Calculated properties

crystal  symmetry  case  theory  remark  result  experiment
Cs<sub>4</sub>PbSi<sub>3</sub>  P-43n  temperature: 300  Boltzmann equation in r²SCAN  -  r²SCAN-calculated mean κ<sub>ph</sub> at 300 K 0.23 W m⁻¹ K⁻¹; r2SCAN BTE phonon thermal conductivity κ<sub>ph</sub> in the direction of poorest heat conduction at 300 K 0.23 W m⁻¹ K⁻¹; max-to-min anisotropy ratio of the phonon thermal conductivity at 300 K from r²SCAN BTE calculations 1.00; ⟨Γ/ω⟩ (phonon BTE, r2SCAN, 300 K) 5.17 %; fraction of the phonon thermal conductivity carried by interband tunneling at 300 K (r2SCAN BTE) 46.95 %  -
Cs2CuNbTe4  Fddd  -  r²SCAN  -  mass density 4.74 g/cm³; cohesive energy (E<sub>coh</sub>) 3.45 eV per atom  -
ZrMo<sub>2</sub>O<sub>8</sub>  C2/m  -  an optimally tuned hybrid (PBE-based, with a spin-orbit correction)  -  theoretical lowest direct band gap minus fundamental band gap from the optimally tuned hybrid 0.02 eV  -
Cu2 Hg1 Sn1 Te4  No. 82  -  Boltzmann transport in two models of scattering (r²SCAN's bands fitted to HSE06's, with spin-orbit coupling)  -  two-signed Seebeck coefficient at 300 K -107 uV/K  -
Li<sub>4</sub>CrVO<sub>6</sub>  C2  -  r²SCAN+U  -  shear elastic modulus 100 GPa; E 240 GPa  -
ScAsSe2S  Pnma  -  HSE  -  HSE06 minimum same-k energy spacing from the lowest conduction band to the next near the conduction band minimum (up to 5 eV) 0.00 eV; HSE06 limited electron DOS mass 1.31 m_e  -
TlSe  I4/mmm  -  r²SCAN  -  mass density 8.57 g/cm³; cohesive energy (E<sub>coh</sub>) 2.64 eV per atom; N(E<sub>F</sub>) 0.369 per eV per atom  TlSe (tetragonal, I4/mcm): density 8.2 g/cm³
YBiO<sub>4</sub>  P2/c  -  r²SCAN's bands fitted to HSE06's (with spin-orbit coupling)  -  band-gap energy of the bands employed, from HSE06 with spin-orbit coupling (SOC) 2.20 eV  -
(321) Ba<sub>4</sub>ZnGa<sub>12</sub>Sn<sub>4</sub>P<sub>6</sub> surface  I-43m  -  r²SCAN  may be polar  E<sub>surf</sub> 0.8 J/m^2  -
As<sub>2</sub>O<sub>5</sub>  Pnma  -  HSE  -  atomic volume 12 Å^3/atom  As2O5 (P212121): volume 12.07 Å³/atom (diffraction)
Mg<sub>3</sub>ZrNi<sub>8</sub>Ga<sub>3</sub>Ge  Pm-3m  -  r²SCAN  -  mass density 7.36 g/cm³; ΔE vs. competing phases 96 meV per atom; cohesive energy (E<sub>coh</sub>) 4.11 eV per atom; N(E<sub>F</sub>) 0.50 per eV per atom  -
LiInTe<sub>2</sub>  Pmc2<sub>1</sub>  -  GGA-PBEsol  -  band gap temperature coefficient near 300 K at fixed lattice -0.534 meV/K; PBEsol high-frequency dielectric constant 7.20; static dielectric constant (PBEsol) 9.8; mean polar-mode phonon energy ħω from DFT-PBEsol 22 meV  LiInTe2 (tetragonal, I-42d): static permittivity 7.9